| crystal | space group | method | average volume per atom [Å3/atom] | lab value |
|---|---|---|---|---|
| SrNi7Al8 | P4/mmm | r2SCAN meta-GGA | 14.1 | - |
| triclinic HMg<sub>16</sub>N<sub>23</sub>Sb<sub>8</sub> | P1 | r²SCANh | 13.4 | - |
| Sr2MgCdAs2Se | R3m | r2SCAN meta-GGA | 27.0 | - |
| monoclinic LuTe<sub>3</sub> | P2<sub>1</sub> | r²SCAN+rVV10 | 33.4 | - |
| tetragonal Ca<sub>7</sub>O<sub>8</sub>Zn | P4/mmm | HSEsol | 12.9 | - |
| Cs2NaAlAs2 | Ibam | r²SCAN+rVV10 | 30.3 | - |
| hexagonal ordered BeSe<sub>0.5</sub>S<sub>0.5</sub> | P6<sub>3</sub>mc | HSEsol | 15.4 | - |
| As2Te2S | R-3m | r²SCAN+rVV10 | 25.6 | - |
| Sc4Ag2GaAl | P4/mmm | r2SCAN meta-GGA | 19.7 | - |
| monoclinic CaNdO<sub>8</sub>Sc<sub>4</sub> | P2<sub>1</sub>/c | r2SCAN meta-GGA | 12.0 | - |
| cubic LaPd<sub>6</sub>Sn | Fm-3m | r2SCAN meta-GGA | 17.2 | - |
| Zr15WO9N16 | R3 | DFT (PBEsol) | 12.5 | - |
| tetragonal ordered Hg<sub>0.625</sub>Zn<sub>0.375</sub>S | I-4m2 | r2SCAN meta-GGA | 23.4 | - |
| trigonal BaBi<sub>2</sub>O<sub>6</sub> | P-31m | r²SCAN+rVV10 | 17.3 | - |
| orthorhombic BaN<sub>2</sub>O<sub>2</sub>Si<sub>2</sub> | Pbcn | r2SCAN meta-GGA | 13.3 | volume = 13.27 Å³/atom (diffraction) |
| monoclinic C<sub>8</sub>RbTe | C2/m | r²SCAN+rVV10 | 16.9 | - |
| rhombohedral As₂BaTh | R-3m, rhombohedral | r2SCAN meta-GGA | 32.0 | - |
| triclinic S<sub>6</sub>ScTi<sub>3</sub> | P-1 | r2SCAN meta-GGA | 19.2 | - |
| monoclinic CaMgO<sub>4</sub> | C2 | r2SCAN meta-GGA | 10.8 | - |
| TlTaF8 | P-1 | r²SCAN+rVV10 | 14.1 | - |
| tetragonal CaN<sub>2</sub>Sn | I4<sub>1</sub>/amd | HSE06 hybrid DFT | 13.2 | - |
| hexagonal As<sub>2</sub>Re | P6<sub>3</sub>/mmc | r2SCAN meta-GGA | 17.7 | - |
| trigonal Cd<sub>9</sub>InPTe<sub>11</sub>Zn<sub>2</sub> | P3m1 | HSEsol | 32.1 | - |
| trigonal HfMo<sub>3</sub>Se<sub>8</sub> | P3m1 | HSE06+D3 | 19.8 | - |
| rhombohedral La<sub>2</sub>N<sub>6</sub>ReW | R-3 | r2SCAN meta-GGA | 12.5 | - |
| hexagonal C<sub>2</sub>HfSnTh<sub>2</sub> | P6<sub>3</sub>/mmc | DFT (PBEsol) | 19.6 | - |
| cubic GePdTi<sub>6</sub> | Pm-3 | r2SCAN meta-GGA | 16.0 | - |
| Ca3GaO | Pm-3m | r2SCAN meta-GGA | 21.7 | - |
| orthorhombic Cl<sub>2</sub>Cu<sub>3</sub>O | Imm2 | r2SCAN meta-GGA | 16.3 | - |
| tetragonal Cu<sub>4</sub>O<sub>5</sub>Sc | I4/m | r²SCAN+rVV10 | 9.7 | - |
| cubic CaCl<sub>6</sub>Cs<sub>2</sub>Ge | Fm-3m | r2SCAN meta-GGA | 30.8 | - |
| triclinic In<sub>14</sub>O<sub>24</sub>SrTc | P-1 | r2SCAN meta-GGA | 13.2 | - |